Calculated properties

Formula	Symmetry	System	Functional	Remark	Result	measured
Sc6CoAg2	Amm2	neutral Sc vacancy (site 4 of 4), 27-atom cell	r2SCAN+rVV10	-	density of states N(E) averaged over approximately E_F ± 0.4 eV 1.204 states/eV per atom	-
In1 Mg1 Y1	P-62m	Mg-site Zn (Zn_Mg), 11.1% Zn doping	LDA	-	density of states N(E) averaged over approximately E_F ± 0.4 eV 0.332 states/eV per atom	-
Cu4 Pd1 Ta1	F-43m	neutral Pd vacancy defect (Vac_Pd), supercell of 24 atoms	r2SCAN	-	mean outward NN displacement Δr around the defect -0.012 Å; displacement d_max of the most displaced host atom 0.020 Å	-
CaVGe3	P63/mmc	(10-10) surface, 5.3 Å film	HSE06	-	calculated band gap E_g 0.0 eV	-
Fe5Co2Pd2Ni	P4/mmm	-	r2SCAN	-	density of states N(E) averaged over approximately E_F ± 0.4 eV 0.625 states/eV per atom; spin polarization near the Fermi level -60.49 %; largest single-site spin moment (m_max) 3.222 Bohr magnetons	-
Ca1 Ge2 O5	P-1	O-site C (C_O) (site 4 of 5), 5% C doping	r2SCAN+D3(BJ)-ATM	-	net μ_spin per cell 2 Bohr magnetons; largest single-site spin moment (m_max) 1.066 Bohr magnetons	-
La2 Pd1 Sb2	P6₃mc	neutral La vacancy defect (Vac_La) (site 1 of 2), supercell of 40 atoms	r2SCAN	-	density of states N(E) averaged over approximately E_F ± 0.4 eV 0.328 states/eV per atom	-
Hf2 Ni4 Si4 Ti1	Immm	neutral Ni vacancy defect (Vac_Ni), relative to the pure elements, supercell of 33 atoms	HSE06	doubtful: it includes the strain energy of another functional's geometry	defect formation enthalpy ΔH_f 2.1 eV	-
Br4 Cs3 In1	I4/mmm	-	PBEsol	-	formation energy per atom -1.6 eV atom⁻¹	-
ordered SnPtS₂.₅Se₁.₅	Pm	neutral Se vacancy defect (Vac_Se) (site 2 of 3), supercell of 24 atoms	rVV10	-	calculated energy separation between the highest filled and lowest empty states 0.019 eV	-
Ba2 In3 Mg1 Pd4	C222	Ba-site Sr (Sr_Ba), on 1 of 6 sublattice sites	HSE06	-	density of states N(E) averaged over approximately E_F ± 0.4 eV 0.437 states/eV per atom	-
ordered Sn₀.₅Si₃.₅C	Cm	-	r2SCAN+SOC	-	density of states N(E) averaged over approximately E_F ± 0.4 eV 0.043 states/eV per atom	-
Sr2Ag3Zn4Sn	C222	Ni substituting for Zn (site 1 of 3), 1 in 12	HSE06	doubtful: it includes the strain energy of another functional's geometry	substitutional energy 0.8 eV	-
ordered AlAs₀.₂Sb₀.₈	Imm2	-	PBEsol	-	volume 28 Å³/atom	-
Al3 Cu1 Ge2 In1 Mg2	Amm2	-	PET-OMat-S (machine-learned potential)	-	transverse elastic wave velocity in the polycrystal 2.321 km/s; θ_D from elastic constants 293.0 K	-
ordered Al₀.₅In₀.₂₅Ga₀.₂₅Te₀.₅Se₀.₅	Pm	-	rev-vdW-DF2	-	harmonic average of the effective mass of holes over crystal directions 0.193 m_e; mixing energy relative to In₃GaTe₂Se₂ and Al₃GaTe₂Se₂ in the R3m structure -9.161 meV atom⁻¹	-
Ag2TaNbO6	P4/mmm	-	HSE06	-	mixing energy relative to AgTaO₃ and AgNbO₃ in the Pm-3m structure 0.360 meV atom⁻¹	-
ordered BaTe₀.₂₅Se₀.₇₅	Im-3m	-	PBEsol0	doubtful: it includes the strain energy of another functional's geometry	mixing energy relative to BaTe and BaSe in the Pm-3m structure 29.48 meV atom⁻¹	-
Co8 Mg3 Nb1	P3m1	neutral Co vacancy defect (Vac_Co) (site 4 of 4), supercell of 36 atoms	r2SCAN	-	mean outward NN displacement Δr around the defect -0.018 Å; displacement d_max of the most displaced host atom 0.099 Å	-
AgCl	P42/mnm	-	PBEsol	-	volume 27 Å³/atom	AgCl (Fm-3m): volume 21.33 Å³/atom (diffraction)
Ca1 O5 V2	Pmmn	O-site N (N_O) (next to 1 V), on 1 of 20 sublattice sites	r2SCAN+rVV10	not the ground state	substitutional energy 3.2 eV	-
PbZnTe2	P3m1	sheet, 1 layer	HSE06+D3	-	calculated band gap E_g 1.9 eV	-
ordered MoSnSe₂.₅S₁.₅	Pm	-	r2SCAN+rVV10	-	volumetric mass density 5.572 g cm⁻³; average distance from each atom to its closest neighbor 2.513 Å; lattice parameter a 6.505 Å; b-axis length 3.449 Å; c lattice constant 12.24 Å; lattice parameter β (conventional cell) 92.42 degrees	-
Ag3 Au1 Sn4	Cmce	-	rMS-RPBEl	doubtful: it includes the strain energy of another functional's geometry	mixing energy relative to AuSn and AgSn in the P63/mmc structure -5.590 meV atom⁻¹	-
Au2 Cu1 Pd2(110) slab	C2/m	film thickness 7.1 Å	HSE06	-	calculated band gap E_g 0.0 eV	-
Co1 Fe2	P-3m1	-	v2-sregTM	-	density of states N(E) averaged over approximately E_F ± 0.2 eV 0.304 states/eV per atom; spin polarization near the Fermi level -8.07 %; largest single-site spin moment (m_max) 2.740 Bohr magnetons	-
ordered AgTe₀.₅S₀.₅(100) slab	Cmc2₁	film thickness 11.1 Å	r2SCAN	-	conduction band minimum below the vacuum level 4.4 eV	-
Au3 Pd1 Ti8 V4	Cm	-	HSE12s	-	calculated band gap E_g 0.0 eV	-
ordered Cs₁.₅Rb₀.₅CdPb	Pm	-	LDA	doubtful: it includes the strain energy of another functional's geometry	formation energy per atom -0.2 eV atom⁻¹	-
Ge2 Ru2 Yb1	I4/mmm	Ru-site Fe (Fe_Ru), on 1 of 10 sublattice sites	PBEsol	-	spin polarization near the Fermi level -7.31 %; largest single-site spin moment (m_max) 1.684 Bohr magnetons	-
Ba3NF3	P21/m	-	PBEsol	without LO-TO splitting	top zone-centre optical mode 374 cm-1	-
Ge1 Si3 Ta1 W1	P4mm	W-site Nb (Nb_W), on 1 of 4 sublattice sites	r2SCAN+SOC	-	density of states N(E) averaged over approximately E_F ± 0.4 eV 0.234 states/eV per atom	-